* TiAuZnAl [F-43m]: HSE (remark: without LO-TO splitting) top optical phonon 231 cm⁻¹
* Pb4CdS4Se [R3m]: GGA-PBEsol (remark: without LO-TO splitting) top optical phonon 237 cm⁻¹
* Cs2Mg2PAs [P4mm]: GGA-PBEsol (remark: without LO-TO splitting) top optical phonon 308 cm⁻¹
* NaSr2InI2Br4 [P1], at 2 GPa: r²SCAN (remark: without LO-TO splitting) top optical phonon 185 cm⁻¹
* BaTiO3 (barium metatitanate) [Amm2], +1.5% shear strain between [001] and [010]: GGA-PBEsol (remark: without LO-TO splitting) top optical phonon 521 cm⁻¹ [expt.: unstrained BaTiO3 (Amm2): highest zone-centre phonon = 532 cm⁻¹ (Raman scattering)]
* AuAg4In3 [P-6m2]: PET-OMat-S (machine-learned potential) (remark: without LO-TO splitting) top optical phonon 153 cm⁻¹
* Hf2Si2TeSe [P4mm]: r²SCAN (remark: without LO-TO splitting) top optical phonon 331 cm⁻¹
* Ti3Cu4 [I4/mmm], -0.5% uniaxial strain along [001]: EAM (force field) (remark: doubtful: it relaxed to a cell whose proportions differ from the given one's by over 8%; without LO-TO splitting) top optical phonon 275 cm⁻¹
* Ca2Mg2SiGe [Pmc21]: MACE-MPA-0 (machine-learned potential) (remark: without LO-TO splitting) top optical phonon 263 cm⁻¹
* MgCu2ZnGa2 [P-3m1]: PET-MAD-S 1.6 (machine-learned potential) (remark: without LO-TO splitting) top optical phonon 253 cm⁻¹
* Ta3NbMo2 [P4/mmm]: MACE-MPA-0 (machine-learned potential) (remark: without LO-TO splitting) top optical phonon 215 cm⁻¹
* WMnRuAl [F-43m]: GGA-PBEsol (remark: without LO-TO splitting) top optical phonon 337 cm⁻¹